DFT results

[Boltzmann equation in r2SCAN] Mg4TiN4 (P-1): coherence fraction κ_C/(κ_P + κ_C) at 300 K from r2SCAN BTE calculations = 4.65 %, κ_L,max/κ_L,min at 300 K (r2SCAN, BTE) = 1.23, minimum principal component of κ_ph(300 K) from the BTE at the r²SCAN level = 11.86 W m⁻¹ K⁻¹, mean relative phonon linewidth at 300 K (BTE, r2SCAN) = 1.14 %, average κ_L at 300 K (BTE, r2SCAN) = 12.94 W m⁻¹ K⁻¹
[DFT (r2SCAN)] mercury beryllium selenide HgBeSe₂ (#122), (110) slab: E_surf = 0.33 J m⁻²
[DFT (r2SCAN)] bismuth iron sulfide Bi₂FeS₄ (#62): lowest zone-center optical phonon frequency = 32 1/cm
[G0W0@r2SCAN (with r2SCAN's spin-orbit coupling added)] lithium aluminum selenide LiAlSe₂ (#122): theoretical smallest direct gap from G0W0 with spin-orbit coupling = 4.81 eV, theoretical direct QP gap minus fundamental QP gap (G_0W_0, SOC included) = 0.00 eV
[r2SCAN, for the best-conducting or the mean polarisation] nickel zinc antimonide Ni₅Zn₂Sb (#139) (remark: above a zero of ε1 at 3.25 eV that is too damped to count): E_pl of the lowest plasmon mode (best-conducting or average polarization) = 16.80 eV
[DFT (r2SCAN)] K3Ta(O2)4 (I-42m): shear modulus G = 19 GPa, tensile modulus = 48 GPa
[r2SCAN+rVV10] scandium bismuth selenide Sc₄Bi₃Se (#187): V/N = 25.6 Å3/atom
[DFT (r2SCAN)] Al2(CN2)3 (R-3c): theoretical lowest direct bandgap = 3.44 eV
[phonons alone in r2SCAN, at 300 K] niobium aluminum carbide Nb₃Al₂C (#213): conduction-electron mean free path at 300 K calculated with r2SCAN plus any correction for spin-orbit interaction = 5.2 nm, resistivity due to phonon scattering at 300 K, calculated with the r2SCAN functional and any correction for spin-orbit interaction = 71.81 μΩ-cm
[Meep, on r2SCAN] Co₂₁B₆Sb₂ (#225): wire-grid polarisation extinction ratio for 193 nm light = 23.0 dB, TM transmittance of the wire-grid polarizer at 193 nm = 29 %
[r2SCAN+rVV10] K2TeS2 (Cmc21): shear modulus G = 13 GPa, tensile modulus = 33 GPa
[r2SCAN+rVV10] thallium tantalum selenide TlTaSe₃ (#62): r2SCAN-BTE κ_l ∥ a at 300 K = 0.33 W m⁻¹ K⁻¹, κ_lat,b (300 K, BTE, r2SCAN) = 1.75 W m⁻¹ K⁻¹, κ_L along c at 300 K (r2SCAN-BTE) = 0.31 W m⁻¹ K⁻¹, phonon mean free path at 50% cumulative lattice thermal conductivity at 300 K (BTE, r2SCAN) = 3.5 nm, mean κ_lat at 300 K with no phonon–isotope scattering (r2SCAN phonon BTE) = 0.81 W m⁻¹ K⁻¹, four-phonon contribution to the total scattering rate of heat-carrying phonons at 300 K (BTE, r2SCAN) = 19.0 %
[hybrid DFT (HSE06)] AgBiP2Se6 (R-3), carriers: electrons: minimum direct CB1–CB2 splitting near the CBM (HSE06, up to 5 eV) = 0.14 eV
[r2SCAN+rVV10] yttrium indium oxide Y₃InO₆ (#206): ρ_calc = 5.51 g/cm^3, signed distance to the hull of all other phases (positive above) = 31 meV per atom, cohesive energy of the solid = 6.66 eV/atom
[phonons alone in PBEsol, at 300 K] RhPt3Bi8 (P2/m): 300 K mean free path of conduction electrons = 11.5 nm
[an independent-particle absorption spectrum (r2SCAN+rVV10, shifted to HSE06's gap)] Ga₃O₃N (#166): theoretical optical absorption edge minus bandgap = 0.76 eV, Δn at 589 nm = 0.036, optical constant n at 589 nm = 2.05
[DFT (r2SCAN)] MgMnSiO₄ (#74): V/N = 10.2 Å3/atom
[r2SCAN+rVV10] AcHg2In (Cmcm): V/N = 27.6 Å3/atom
[r2SCAN+rVV10] ScGe3Te6 (P21/m): V/N = 29.2 Å3/atom
[Boltzmann equation in r2SCAN+rVV10] Cd₂Sn₂Sb₃As (#5) (remark: without scattering by electrons): κ_L,max/κ_L,min at 300 K (r2SCAN, BTE) = 1.09, minimum principal component of κ_ph(300 K) from the BTE at the r²SCAN level = 4.19 W m⁻¹ K⁻¹, r²SCAN+rVV10 κ_l,avg at T = 300 K = 4.43 W m⁻¹ K⁻¹
[DFT (r2SCAN)] double perovskite Sr₂NiWO₆ (#87): V/N = 12.2 Å3/atom [experiment: volume = 12.22 Å³/atom (diffraction)]
[DFT (r2SCAN)] intermetallic Y₂MnCo₂ (#71): magnetic moment per atom = 0.00 Bohr magnetons per atom
[Boltzmann equation in r2SCAN] cadmium beryllium telluride Cd₃BeTe₄ (#215): coherence fraction κ_C/(κ_P + κ_C) at 300 K from r2SCAN BTE calculations = 1.99 %, κ_L,max/κ_L,min at 300 K (r2SCAN, BTE) = 1.00, minimum principal component of κ_ph(300 K) from the BTE at the r²SCAN level = 4.69 W m⁻¹ K⁻¹, mean relative phonon linewidth at 300 K (BTE, r2SCAN) = 1.18 %, orientationally averaged κ_lat at 300 K from r2SCAN = 4.69 W m⁻¹ K⁻¹
[Meep, on r2SCAN with the gap of HSE06] ferroelectric LiNbO₃, gap: HSE06, wavelength: 1550, pitch: 697, height: 775: metalens zone efficiency at 1550 nm = 36 %
[DFT (r2SCAN)] Ca3Zr2O7 (Cmc21), (100) surface: IP = 4.92 eV
[r2SCANh] TiO2(B) (C2/m): ΔH_f = -3.37 eV/atom [experiment: TiO2 (rutile, P42/mnm): formation enthalpy = -944.6 kJ/mol (298.15 K)]
[r2SCAN, with independent particles] La2NI (P63/mmc): 365 nm k value of the film = 0.68, film RI at 365 nm = 2.54
[DFT (r2SCAN)] molybdenum iridium boride Mo₂IrB₂ (#58): ΔH_f = -0.43 eV/atom
[DFT (r2SCAN)] intermetallic Ti₃Co₄Cu (#166): shear modulus G = 80 GPa, tensile modulus = 207 GPa
[r2SCAN+rVV10] AgAlGeSe₄ (#82): ΔH_f = -0.54 eV/atom
[Boltzmann equation in the hybrid HSE06] C40 CrSi₂ (#180): off-diagonal share of the lattice thermal conductivity at 300 K in an HSE06 BTE calculation = 1.32 %, κ_L,max/κ_L,min at 300 K (HSE06, BTE) = 1.40, lowest directional lattice thermal conductivity at 300 K from the Boltzmann transport equation with HSE06 = 24.81 W m⁻¹ K⁻¹, mean relative phonon linewidth at 300 K (HSE06) = 0.3 %, HSE06-BTE ⟨κ_l⟩ at 300 K = 28.10 W m⁻¹ K⁻¹ [experiment: thermal conductivity = 6 W/(m K) (ceramic, 298 K, pressed and sintered)]
[hybrid DFT (HSE06)] bismuth titanium oxide Bi₂Ti₄O₁₁ (#12): ΔH_f = -2.60 eV/atom